When a Ru atom (in O4Ru; bonded to 4 O, and to 2 Mo of the surface) of reacted RuO4 (split into O3Ru (on Mo) and O (on Mo)) on O(2×1)/Mo(110) with threefold-hollow adsorption at θ_O = 0.5 (θ = 0.89 nm⁻²) is calculated with r2SCAN+rVV10 (remark: other products may be lower), the shortest bond length Ru-O is 1.65 Å, the longest bond length Ru-O is 2.31 Å, the shortest bond length Ru-Mo (to the surface) is 2.66 Å, the longest bond length Ru-Mo (to the surface) is 2.73 Å and the height above the adsorbate-free surface's top heavy atom is 1.1 Å. When tetragonal ZrO2:Ge (P42/nmc, Ge at 3.12% of cations) (stress-free, Zr31GeO64 SQS supercell, one configuration) is calculated with r2SCAN (remark: the same calculation in r2SCAN+rVV10 missed its lab check), the energy relative to the polar Pca21 phase is 2.3 meV per formula unit. We ran HSE06 on C on N's site next to Ge on Al's site in wurtzite AlN [P63mc] (in its lowest form at each charge) (remark: not checked against measurements) and found that its lowest principal value of the elastic dipole (positive if it expands the crystal) (charge 0) is 5.0 eV, its middle principal value of the elastic dipole (positive if it expands the crystal) (charge 0) is 5.3 eV and its highest principal value of the elastic dipole (positive if it expands the crystal) (charge 0) is 6.0 eV. We ran rev-vdW-DF2 on CrB-type vanadium monoboride and found that its volume is 9.0 Å³/atom. When it is measured, the volume is 9.43 Å³/atom (diffraction). We ran ωB97M-V/SMD//B3LYP-D4 on the second transition state for cleavage of the Si–O bond in the SiO2 cluster model Si(OSiH3)2(OCH3)-OSiH3 by HF2⁻ in water (3 further explicit waters, etchant at 1 mol/L, associative path; at this point: Si-O breaks and H transfer) and found that its Si-O Wiberg bond order (bond to the leaving group) is 0.17, its intrinsic atomic orbital charge on the central Si is 1.95 e and its intrinsic atomic orbital charge on the leaving O is -0.88 e. We ran r2SCAN+rVV10 on an unsupported 8-cation-layer (101) slab cleaved from ferroelectric o-HfO2 (Pca21) (c is the polar axis, 1 O per 36 Å² exchanged for Cl on each surface (2 Cl per O), faces assigned from the as-cleaved polarization) (remark: not checked against measurements; the film left that phase as it relaxed, and what it became depends on the search) and found that its mean cation Bader charge in cation layer 1 (counted from the polarization's positive face) is 2.59 e, its mean cation Bader charge in cation layer 2 (counted from the polarization's positive face) is 2.64 e, its mean cation Bader charge in cation layer 3 (counted from the polarization's positive face) is 2.66 e, its mean cation Bader charge in cation layer 4 (counted from the polarization's positive face) is 2.66 e, its mean cation Bader charge in cation layer 5 (counted from the polarization's positive face) is 2.66 e and its mean cation Bader charge in cation layer 6 (counted from the polarization's positive face) is 2.66 e. We ran HISS on the C_Si defect near the polar-face SiO2/4H-SiC interface (4H-SiC(0001) Si face against SiO2, interface 1, 3.2 Å into the 4H-SiC, 4 C nearest neighbours) (remark: one site in one model; the same calculation in HSE06 missed its lab check) and found that its effective correlation energy U (charge 0) is 3.79 eV. When interstitial Fe in 4H-SiC [P63mc] (net spin 2 μB at charge 0 and 1 μB at charge -1) is calculated with HSE06 (remark: from an extrapolated curve; such barriers missed their lab check, and real ones can be far lower), the classical capture barrier from the configuration-coordinate curves (electron capture at charge 0) is 0.00 eV. When random substitution of silicon by molybdenum in molybdenum disilicide [I4/mmm] (defect-to-lattice-site ratio 5.8:100, corresponding to 9% of the silicon positions) is calculated with r2SCAN on PBEsol geometries (remark: run without spin, though such a defect may be magnetic), the density of states at the Fermi level is 0.23 states/(eV atom). When OH⁻-mediated Si–N bond breaking in the Si(NH2)2F-NHSiH3 cluster model of silicon nitride in water (3 additional explicit water molecules, 1 M etchant, associative mechanism) is calculated with ωB97M-V/C-PCM//B3LYP-D4 (remark: this method missed its lab check; the change with temperature is unreliable; ωB97M-V's Si-N barriers are far below those from measured etch rates), the log10 of the Eyring rate per bond in s⁻¹ (80 °C, 1 mol/L of etchant) is 3.8. We ran r2SCAN ΔSCF on r2SCAN+rVV10 geometries on an In atom (bonded to 3 Cl, and to 2 O of the surface) of intact adsorbed InCl3 on bare non-crystalline InGaZnO4 (θ = 0.86 nm⁻²) (remark: not checked against measurements; one small patch, and a learned potential made the glass) and found that its core-level In 3d5/2 binding-energy shift (relative to In bonded to 3 Cl in gaseous InCl3) is -2.08 eV, its initial-state part of the In 3d5/2 shift (relative to In bonded to 3 Cl in gaseous InCl3) is -0.80 eV and its final-state (screening) part of the In 3d5/2 shift (relative to In bonded to 3 Cl in gaseous InCl3) is -1.28 eV. When the reaction ReO(OH)(g) + e⁻ → ReO⁺(g) + OH⁻(g) + e⁻ is calculated with CCSD(T)//ωB97X-D3(BJ) (remark: not checked against measurements; some of this molecule's thresholds have a large triples correction; a ground state's spin is unsure), the thermochemical threshold energy at 0 K is 11.65 eV. We ran r2SCAN+rVV10 on the reaction Ge (adatom) + Al (top layer) → Ge (top layer) + Al (adatom) (an adatom's exchange into the top layer) on bare AlN(11-20) (cell cross-section 1.07 nm² parallel to the surface) (remark: not checked against measurements) and found that its reaction energy is 1.18 eV. We ran r2SCAN+rVV10 on the reaction Ru(tmm)(CO)3 → C7H5O3Ru* + H* (by C-H scission; Ru(tmm)(CO)3 = tricarbonyl(trimethylenemethane)ruthenium) at a full inhibitor layer of pyridine (bound by pyridine → pyridine*; 2.5 per nm²) on bare Ru(0001) (1.57 nm² cell) (remark: not checked against measurements; an unconfirmed saddle; the inhibitors move aside, over an unknown barrier) and found that its transition-state energy (relative to the separated reactants) is 0.63 eV, its activation barrier (from the adsorbed state) is 1.30 eV and its shift of the transition-state energy by the inhibitor (inhibited less uninhibited surface, each at its best site) is 4.26 eV. When an ordered monolayer of the aminosilane C8H21NSi (O-H* + R-SiMe2(NMe2) → O-SiMe2R* + HNMe2, R = butyl) on hydroxyl-terminated α-Al2O3(0001) (bridging OH, 15.3 nm⁻²) (coverage 2.56 molecules nm⁻², 2 per surface cell) is calculated with rev-vdW-DF2 (remark: this kind of calculation missed its lab check; such tilts were far too large), the mean tilt of the tails from the surface normal is 23 degrees. When the reaction Al(CH3CH(CH2)CH3)2* + Ti(CH3)Cl3* → Al(CH3CH(CH2)CH3)2Cl* + Ti(CH3)Cl2* on Al-terminated γ-TiAl(110) is calculated with RPBE//rev-vdW-DF2 (remark: this method puts whole depositions too far uphill; may include the slab's own magnetism), the reaction energy (each species adsorbed separately) is 0.26 eV. We ran PBE0-D3(BJ)//ωB97X-D3(BJ) on gaseous triaz (name: the neutral radical of the 1,3-diisopropyltriazenido ligand) and found that its adiabatic ionization energy is 6.50 eV. When an O atom (bonded to 1 In, 1 Ga and 1 Zn; 3.36 Å from the defect) at an O vacancy holding one H (charge +1; as H on metal; the missing O was bonded to 2 In and 2 Zn; nearest metals In at 2.0 Å, Zn at 2.2 Å, In at 2.3 Å, Zn at 2.6 Å and In at 3.4 Å) in a-In–Ga–Zn–O with cation ratio In:Ga:Zn = 4:2:3 is calculated with r2SCAN (remark: such values missed their lab check; a learned potential made the glass), the quadrupole coupling C_Q of ¹⁷O is 4.18 MHz and the field-gradient asymmetry η is 0.33. We ran rev-vdW-DF2 on CH3C(a) → CH2C(a) + H(a) on CoSi(100)-Co/Si (remark: not checked against measurements) and found that its reaction energy (each species adsorbed separately) is 0.36 eV. When the gas-phase ion-pair formation e⁻ + BH(OiPr) → BH⁻ + OiPr⁺ (rearranged) + e⁻ is calculated with r2SCAN-D4//ωB97X-D3(BJ) (remark: not checked against measurements), the thermochemical threshold energy at 0 K is 10.64 eV. When the gas-phase dissociative electron attachment e⁻ + RhCp(CO)(N2) → RhCp(CO)⁻ + N2 is calculated with PBE0-D3(BJ)//ωB97X-D3(BJ) (remark: not checked against measurements), the thermochemical threshold energy at 0 K is -0.35 eV. When the gas-phase EI fragmentation pathway CrF2 + e⁻ → CrF + F⁺ + 2e⁻ is calculated with ωB97M-V//ωB97X-D3(BJ) (remark: not checked against measurements), the thermochemical threshold energy at 0 K is 22.56 eV. When one N atom replacing one O atom in amorphous In-Ga oxide (In:Ga atomic ratio 1:2) (on a fourfold-coordinated O site with Ga (1.89, 2.10 Å) and In (2.21, 2.24 Å) neighbors in the defect-free host) is calculated with HSE06 (relaxed in HSE06) (remark: a learned potential made the glass; not checked against measurements, and a related check on crystals missed; one site in one model), the effective correlation energy U is -0.55 eV. When polar orthorhombic (Pca21) Hf0.5Zr0.5O2 with Ho on 6.25% of the cation sites and compensating vacancies on 1.56% of the O sites (unstressed, one Hf15Zr15Ho2O63 special quasi-random structure, single-domain, long axis labelled 1, positive 3 along the polarization relative to the fluorite parent phase) is calculated with PBEsol (remark: not checked against measurements), the elastic constant C11 is 361 GPa, the elastic constant C22 is 371 GPa, the elastic constant C33 is 366 GPa, the elastic constant C23 is 126 GPa, the elastic constant C13 is 116 GPa and the elastic constant C12 is 147 GPa.